First-principles data

ordered Zr0.5Ti0.5O2 in I41/a was studied in LDA (remark: doubtful), where its hole mass (harmonic mean over directions) equals 1.610 m_e.
Within revPBE+D3(BJ), CsSrBr3 in P1 (remark: doubtful) is found to have a hole mass (harmonic mean over directions) of 1.849 m_e.
LaScSi2O7 in C2 (under 8 GPa) was studied in GGA-PBEsol, where its hole mass (harmonic mean over directions) equals 1.380 m_e.
chalcopyrite CuBS2 was studied in LDA, where its hole mass (harmonic mean over directions) equals 0.579 m_e.
Within LDA, MgZn2SeTe2 in Cm is found to have a hole mass (harmonic mean over directions) of 0.272 m_e.
Ga3PAs2 in Cmc21 was studied in mBJ, where its hole mass (harmonic mean over directions) equals 0.264 m_e.
ordered SnZr0.5Ti0.5O3 in P4mm was studied in LAK, where its hole mass (harmonic mean over directions) equals 0.537 m_e.
Within SCAN, TiSiO4 in Pmc21 (remark: doubtful) is found to have a hole mass (harmonic mean over directions) of 1.681 m_e.
barium monoferrite (BaFe2S4) in I4/m (+2.4% biaxial strain in the (001) plane, other dimensions held) was studied in r2SCAN+rVV10, where its hole mass (harmonic mean over directions) equals 2.246 m_e and its largest spin moment on one atom equals 3.273 μB.
Within GGA-PBE, Ca2AlTaO6 in P4/mmm is found to have a hole mass (harmonic mean over directions) of 1.240 m_e, a shear modulus (Hill average) of 101.9 GPa, a Young's modulus (Hill average) of 256.1 GPa, an elastic constant C11 of 373.6 GPa and an elastic constant C12 of 88.49 GPa.
Within GGA-PBEsol, B-Ta2O5 in C2/c (strained +2.25% in shear between [001] and [010]) is found to have a hole mass (harmonic mean over directions) of 3.922 m_e, an energy relative to the unstrained cell of 2.585 meV/atom and a shear stress of 3.056 GPa.
Within GGA-PBE, La3AgGeS7 in P63 (-2% (0001) biaxial strain) is found to have a hole mass (harmonic mean over directions) of 0.989 m_e, an energy relative to the unstrained cell of 5.533 meV/atom and a mean in-plane stress, positive in tension of -1.767 GPa.
In experiments on unstrained GeS (orthorhombic layered, Pnma), the hole mass is 1.59 m_e (along b, 77 K, ARPES). Within rev-vdW-DF2, orthorhombic GeS in Pnma (+3.6% biaxial strain in the (100) plane) (remark: doubtful) is found to have a hole mass (harmonic mean over directions) of 0.586 m_e.
Within revPBE, Li8S3O in Pm-3m is found to have a hole mass (harmonic mean over directions) of 0.811 m_e.
AlBN2 in P3m1 was studied in GGA-PBEsol, where its hole mass (harmonic mean over directions) equals 0.831 m_e.
K2MgPbO4 in F-43m was studied in GGA-PBE (remark: doubtful), where its hole mass (harmonic mean over directions) equals 3.810 m_e.
Within GGA-PBE, zeta-Nb2O5 (uniaxial strain ε = -0.5% along [100]) is found to have a hole mass (harmonic mean over directions) of 3.468 m_e.
ordered Sc0.5In0.5N in P4/mmm was studied in GGA-PBE (remark: doubtful), where its hole mass (harmonic mean over directions) equals 0.525 m_e.
Within LDA, novgorodovaite (CaCH2O3Cl) (-2% (001) biaxial strain) (remark: doubtful) is found to have a hole mass (harmonic mean over directions) of 2.314 m_e.
Within PBE+D3, Cs2PbZnBr6 in I4/m (remark: doubtful) is found to have a hole mass (harmonic mean over directions) of 0.727 m_e.
Within rVV10, Sr2BiNbO6 in Pmm2 (remark: doubtful) is found to have a hole mass (harmonic mean over directions) of 1.214 m_e.
ordered Cd0.5Mg0.5Te in P3m1 was studied in PBE+D3(BJ), where its hole mass (harmonic mean over directions) equals 0.316 m_e.
ordered Sc0.5Al0.5N in P4/mmm ((110) in-plane biaxial strain of +1.6%, no out-of-plane cell relaxation) was studied in WC, where its hole mass (harmonic mean over directions) equals 0.282 m_e.
Within r²SCAN, Ba2SrSeO6 in Fm-3m (remark: doubtful) is found to have a hole mass (harmonic mean over directions) of 2.013 m_e.
Within GGA-PBEsol, Sc2In3AlN6 in Pmm2 (under 2 GPa) is found to have a hole mass (harmonic mean over directions) of 0.474 m_e.
Within AM05, matlockite (PbFCl) (under 2 GPa) (remark: doubtful) is found to have a hole mass (harmonic mean over directions) of 0.873 m_e.
NaLaTi2O6 in Imm2 was studied in r²SCAN (remark: doubtful), where its hole mass (harmonic mean over directions) equals 1.818 m_e.
ordered Ba0.5Sr0.5ZrO3 in Amm2 (+3.6% (001) biaxial strain) was studied in GGA-PBEsol (remark: doubtful), where its hole mass (harmonic mean over directions) equals 1.300 m_e and its energy relative to the unstrained cell equals 32.01 meV/atom.
Within BLYP, InGa3Al2N6 in P3m1 is found to have a hole mass (harmonic mean over directions) of 0.750 m_e.
Sn2PbZrO6 in Fm-3m was studied in GGA-PBE, where its hole mass (harmonic mean over directions) equals 0.474 m_e.
Within LDA, ordered GeZr0.5Ti0.5O3 in P4mm is found to have a hole mass (harmonic mean over directions) of 0.605 m_e.
Within LDA, Y2AlN3 in R3 (remark: doubtful) is found to have a hole mass (harmonic mean over directions) of 0.884 m_e.